Computed values

At the DFT (PBEsol) level, rhombohedral Al2 Ba1 O6 Sn1 [R32] shows a formation enthalpy of -2.44 eV atom⁻¹.
According to HSE06 hybrid DFT, a 2D slab of Sb2Te3 (antimony telluride) (+0.5% equibiaxial in-plane strain) has an electron affinity (EA) of 4.38 eV.
At the PBE+D3(BJ) level, monoclinic Hf1 Se4 Sn1 [P2/m] shows a theoretical density of 6.731 g/cm3, an avg. NN distance rNN of 2.689 angstrom, an a-axis length of 6.024 angstrom, a unit-cell parameter b of 3.754 angstrom, a cell parameter along the c axis of 6.690 angstrom and a cell angle beta (conventional cell) of 91.53 deg.
At the Stillinger-Weber (force field) level, hexagonal zinc sulfide (shear strain of +2.4% between the [11-20] and [1-100] directions) (remark: without LO-TO splitting) shows a maximum zone-center phonon frequency (no LO-TO splitting) of 473 cm⁻¹. As measured, unstrained ZnS (F-43m) has a highest zone-centre phonon of 277 cm⁻¹ (Raman scattering at room temperature).
According to DFT (PBEsol), CuPt-ordered In0.5Ga0.5Sb has a mean atomic volume of 31.6 A^3/atom.
According to PBE+D3(BJ), AlBNP [P-6m2] (+2% biaxial strain in the (0001) plane, other dimensions held) has a strain energy of 19.96 meV per atom and a mean in-plane normal stress in the tension-positive convention of 10.89 GPa.
At the SCAN level, a 2D slab of H1 O3 P1 Sn1 (in-plane uniaxial ε = +2.25%, ⊥ shortest lattice translation) shows a computed min. direct gap of 4.632 eV.
According to DFT-LDA, Cd3ZnSe4 [Pc] has a hole effective mass (harmonic mean over directions) of 0.130 m_e.
According to DFT-LDA, monoclinic Pt1 S4 Sn1 [C2/m] has a computed band-gap energy of 0.47 eV.
At the HSE06 hybrid DFT level, marcasite FeS2 [Pnnm] (+1% biaxial strain in the (001) plane) shows a computed band-gap energy of 2.10 eV.
At the PBE0 level, zinc-blende Si0.5Ge0.5 shows a computed band-gap energy of 1.80 eV. When Si0.5Ge0.5 (alloy, amorphous) is measured, the optical gap is 1.45 eV (film, hydrogenated a-Si,Ge:H, about 50 at.% Ge, glow discharge, Tauc plot).
According to MACE-MPA-0 (machine-learned potential), rhombohedral Au1 Ir1 Sn2 Zr2 [R3m] has a mean atomic volume of 22.4 A^3/atom.